DFT results

[TASK] aluminum bismuth telluride (AlBiTe) in Pnma, No. 62: computed direct gap Eg,dir = 1.606 eV
[r2SCAN] ordered Cs0.5Rb1.5Cd2OS2 in P1, No. 1, with the lattice vectors of CsRb3Cd4O2Se4: computed direct gap Eg,dir = 1.971 eV
[revPBE0] Cs2H2SSe in P-1, No. 2: computed direct gap Eg,dir = 4.823 eV, median of the energy distribution of optical transitions = 9.918 eV
[HSE06] sodium scandium sulfide (NaScS2) in R-3m, No. 166: computed direct gap Eg,dir = 3.659 eV
[N12-SX] KSeO4 in P-1, No. 2: computed direct gap Eg,dir = 5.504 eV
[HSE06] SnHg3S4 in P-43m: computed direct gap Eg,dir = 1.633 eV, mh* (harmonic average over directions) = 0.916 m_e
[HSE06] TlPbGeO3F in P-6m2, No. 187, pressure: 5 GPa: computed direct gap Eg,dir = 3.704 eV
[DD-PBE0] chalcopyrite copper aluminum disulfide: computed direct gap Eg,dir = 3.029 eV, median of the energy distribution of optical transitions = 7.689 eV; vs lab value: band gap 3.5 eV (chalcopyrite, direct)
[HSE06] Cs2PdSe2 in Immm: computed direct gap Eg,dir = 2.370 eV
[vdW-DF-C09] cesium hexachlorotantalate (CsTaCl6) in C2/m, No. 12 (remark: doubtful: it relaxed to a cell whose proportions differ from the given one's by over 8%): computed direct gap Eg,dir = 2.369 eV
[HSE06+D3] tellurite (tellurium dioxide), pressure: 6 GPa: computed direct gap Eg,dir = 3.259 eV; vs lab value: TeO2 (Pbca) at ambient pressure: optical gap 3.7 eV (optical absorption)
[r2SCAN+D3(BJ)] C5N4 in R3c, No. 161, [1-100]–[11-20] shear strain: +6.75%: computed direct gap Eg,dir = 6.053 eV
[DD-r2SCANH] copper tantalum fluoride (CuTaF6) in P42/mcm, No. 132, with the lattice vectors of NaTaF6: computed direct gap Eg,dir = 5.568 eV
[PBEsol+D3(BJ)] ordered Mg0.25Cd0.75Te in I-42m, No. 121, +1.5% biaxial strain parallel to (110): computed direct gap Eg,dir = 0.934 eV
[HSE06+D3(BJ)] CAl4Br6O in R3m, No. 160: computed direct gap Eg,dir = 2.977 eV
[WC] Ge3SeTe2 in Immm, No. 71 (remark: doubtful: the gap is so narrow that the bands may be crossed or inverted): computed direct gap Eg,dir = 0.121 eV
[HSE06] wurtzite gallium arsenide: computed direct gap Eg,dir = 1.341 eV, median of the energy distribution of optical transitions = 4.736 eV; vs lab value: GaAs (sphalerite, F-43m): band gap 1.43 eV (at Γ)
[HSE06] ordered Sn0.5Ge0.5Se0.125S0.125Te0.75 in P-1, No. 2, +2.4% biaxial strain parallel to (001): computed direct gap Eg,dir = 0.422 eV
[PBEsol0] carbon ditelluride (CTe2) in Pbcn, No. 60, pressure: 1 GPa: computed direct gap Eg,dir = 1.755 eV
[HSE06] ordered AlP0.4As0.6 in I-4m2, No. 119: computed direct gap Eg,dir = 2.240 eV
[HSEsol] CuAuAl2Se4 in I-4, at 4 GPa: computed direct gap Eg,dir = 1.902 eV
[HSE06] HgGeS in P3m1, No. 156: computed direct gap Eg,dir = 1.722 eV
[MN15] C28H18N2O2 in P21/c, at 3 GPa: computed direct gap Eg,dir = 2.257 eV; vs lab value: C28H18N2O2 (P21/c): optical gap 1.7 eV (film, UV-vis absorption edge)
[SCAN0] ordered Zn0.75Hg0.25Se in Cm, No. 8: computed direct gap Eg,dir = 2.334 eV
[GW (G0W0 from PBEsol)] Cs2PdHgBr6 in I4/mmm, -2% uniaxial strain along [100]: computed direct gap Eg,dir = 2.223 eV
[QSGW] Ru-Ga compound RuGa2 in Fddd, No. 70, +1% biaxial strain parallel to (001): computed direct gap Eg,dir = 1.515 eV
[HSE06+D3(BJ)] C6H16ClIN2Zn in C2/c, No. 15: computed direct gap Eg,dir = 5.950 eV
[DSH] barium zincate (BaZnO2) in P3121, No. 152, -1.6% biaxial strain parallel to (10-10): computed direct gap Eg,dir = 5.226 eV
[HSE06@PBE] rubidium gallium hafnium oxide (RbGaHf2O6) in P4/mmm, No. 123, pressure: 5 GPa: computed direct gap Eg,dir = 3.452 eV
[OFR2] ordered Ba0.5Ca0.5Sc2O4 in F-43m, No. 216: computed direct gap Eg,dir = 3.988 eV
[HSE06+D3(BJ)] C48H26N20 in P-1, at 1.5 GPa (remark: doubtful: the gap is so narrow that the bands may be crossed or inverted): computed direct gap Eg,dir = 0.210 eV
[PBEsol] sodium lanthanum tin oxide (NaLaSn2O6) in P4/mmm, No. 123: computed direct gap Eg,dir = 2.299 eV